Calculated properties

Au4Ga4TeSe7 (space group Pm); r2SCAN; computed energy gap: 1.16 eV
Sr3GeO (space group Pnma, no. 62), biaxially strained by +0.75% in the (001) plane; sX-LDA; computed energy gap: 0.45 eV
YS2 (space group C2/m, no. 12); TASK; computed energy gap: 2.71 eV
Ga5Sc4Ba (space group P4/mmm, no. 123); r2SCAN; computed energy gap: 0.00 eV
Al2Zr2C3 (space group C2/m, no. 12); PBEsol; computed energy gap: 0.00 eV
InLu3C (space group Pm-3m, no. 221); SCAN; computed energy gap: 0.00 eV
rosiaite-type NiSb2O6; HSE06; computed energy gap: 3.14 eV [measured: NiSb2O6 (tetragonal trirutile, P42/mnm): band gap = 3.2 eV (powder, nanostructure, UV-vis absorption)]
L12 Ga3Lu; r2SCAN; computed energy gap: 0.00 eV [measured: band gap = 0 eV (a metal, no gap)]
PbAt2 (space group R-3m, no. 166); HSE06; computed energy gap: 2.07 eV
BiInKCs (space group R3m, no. 160), under 2 GPa; LAK; computed energy gap: 0.59 eV
Pb6CdSnS8 (space group P2/m); r2SCAN; computed energy gap: 0.33 eV
CsHN2MoO9 (space group P21/c); WC; computed energy gap: 3.55 eV